Calculated properties

| compound | symmetry | system | functional | remark | result | expt. |
|---|---|---|---|---|---|---|
| YScV2Si4S4 | No. 107 | +0.8% equibiaxial strain in (001) | r2SCAN meta-GGA | - | lattice constant a 4.968 Å; lattice constant c 15.81 Å; density 4.054 g/cm³; mean distance to the nearest neighbour 2.564 Å; shortest distance from Si to its first shell of neighbours 2.470 Å; longest distance from Si to its first shell of neighbours 2.628 Å | - |
| Ca3Cu2FeO6 | No. 123 | +0.5% equibiaxial strain in (001) | DFT (PBEsol) | - | density of states within about 0.4 eV of the Fermi level 0.310 states/eV per atom; spin polarisation near the Fermi level -44.54 %; largest spin moment on one atom 2.804 μB; energy relative to the unstrained cell 0.599 meV/atom; mean in-plane stress, positive in tension 2.141 GPa | - |
| Cs2Sn2Cl3I3 | No. 47 | - | PET-OMAD-S+D3(BJ) (machine-learned potential) | - | lowest optical phonon at the zone centre (negative if imaginary) -96.18 cm⁻¹ | - |
| Ta2NbCN2 | No. 6 | - | DFT (PBE) | - | bulk modulus 282 GPa | - |
| PbSrZr2O6 | No. 25 | - | r2SCAN meta-GGA | doubtful | hole mass (harmonic mean over directions) 1.909 m_e | - |
| CaH12O6I2 | No. 150 | - | SevenNet-l3i5 (machine-learned potential) | without LO-TO splitting | highest zone-center phonon frequency 3507 cm-1 | - |
| HfSn3S8 | No. 10 | +0.5% equibiaxial strain in (001) | PBE+D3(BJ) | - | longest distance from Sn to its first shell of neighbours 2.626 Å; strain normal to the (001) plane -0.376 % | - |
| ZnTe | - | +0.75% equibiaxial strain in (001) | DFT (PBEsol) | - | calculated band gap 1.16 eV | unstrained ZnTe (sphalerite, F-43m): band gap = 2.25 eV (at Γ) |
| α-Sc | - | - | DFT (PBEsol) | - | volume 23.7 Å³/atom | volume = 25.00 Å³/atom (diffraction) |
| PtNiSi4 | No. 166 | at 2 gigapascals | rVV10 | - | density of states within about 0.2 eV of the Fermi level 0.322 states/eV per atom | - |
| Mg2SnSiN4 | No. 82 | +3% equibiaxial strain in (100) | DFT (PBEsol) | - | lattice constant c 9.062 Å; density 4.170 g/cm³; mean distance to the nearest neighbour 1.898 Å; shortest distance from Sn to its first shell of neighbours 2.075 Å; longest distance from Sn to its first shell of neighbours 2.084 Å; strain normal to the (100) plane -3.319 % | - |
| RbSnBr3 | No. 221 | -1% equibiaxial strain in (111) | DFT (PBE) | - | lowest optical phonon at the zone centre (negative if imaginary) -30.39 cm⁻¹ | - |
| PbSi3C3Sn | No. 156 | - | SCAN | - | density of states within about 0.2 eV of the Fermi level 0.214 states/eV per atom | - |
| Ge5SiN8 | No. 82 | +1% equibiaxial strain in (001) | DFT (PBEsol) | - | mean electron effective mass 0.25 m_e | - |
| Li2AuAs | No. 225 | - | r2SCAN+D3(BJ) | - | calculated band gap 0.00 eV | - |
| high-temperature clinoenstatite (MgSiO3) | C2/c | +1% biaxial strain in the (010) plane | DFT (PBE) | - | mean electron effective mass 0.41 m_e | - |
| PbSiCSn | No. 25 | - | rev-vdW-DF2 | - | density of states within about 0.2 eV of the Fermi level 0.268 states/eV per atom; mean Fermi velocity 8.807 10⁵ m/s | - |
| WMoO6 | No. 35 | -3% axial strain in the [001] direction | r2SCAN meta-GGA | doubtful | mean electron effective mass 0.51 m_e | - |
| Mo4S6SeTe | No. 156 | - | PBE+D3(BJ) | - | calculated smallest direct gap 0.963 eV | - |
| PdPt2NiSi4 | No. 6 | sheared by +4.5% between the [001] and [100] axes | DFT (PBEsol) | - | calculated band gap 0.00 eV | - |
| InGaAlN3 | No. 36 | +1% equibiaxial strain in (010) | CHGNet 0.3.0 (machine-learned potential) | - | volume 12.7 Å³/atom | - |
| WC | R3m | -3.6% biaxial strain in the (0001) plane | rev-vdW-DF2 | - | volume 10.0 Å³/atom | unstrained WC (P-6m2): volume = 10.38 Å³/atom (300 K, diffraction) |
| Ti3Co2NiSi3 | No. 38 | -3% axial strain in the [100] direction | DFT (PBEsol) | - | lattice constant a 3.558 Å; lattice constant b 10.45 Å; lattice constant c 6.074 Å; density 5.951 g/cm³; mean distance to the nearest neighbour 2.389 Å; shortest distance from Ti to its first shell of neighbours 2.527 Å | - |
| Li2PNbS6 | R3 | +2% uniaxial strain along [1-100] | PBE+D3(BJ) | - | energy relative to the unstrained cell 1.095 meV/atom; uniaxial stress, positive in tension 1.011 GPa | - |
| Si5GeN8 | No. 9 | - | r2SCAN meta-GGA | - | volume 10.7 Å³/atom | - |
| Hf2Ru2AsP | P-6 | - | DFT (PBEsol) | - | density of states within about 0.4 eV of the Fermi level 0.486 states/eV per atom | - |
| Ta3C2 | No. 160 | - | DFT-LDA | - | volume 12.3 Å³/atom | - |
| CoNiGeSi | P21 | - | r2SCAN meta-GGA | - | density of states within about 0.2 eV of the Fermi level 0.421 states/eV per atom | - |
| Ge5Si | No. 44 | - | DFT (PBEsol) | without LO-TO splitting | highest zone-center phonon frequency 388 cm-1 | - |
| Ge3Si3N8 | No. 174 | -2% equibiaxial strain in (0001) | DFT (PBE) | - | hole mass (harmonic mean over directions) 1.268 m_e; energy relative to the unstrained cell 13.03 meV/atom; mean in-plane stress, positive in tension -9.093 GPa | - |
| CaTiO3 | No. 63 | - | r2SCANh | - | calculated band gap 3.37 eV | CaTiO3 (Pnma): band gap = 3.5 eV (powder) |
| CdMnSi2O6 | No. 15 | - | PBE+U | - | formation energy -2.64 eV/atom | - |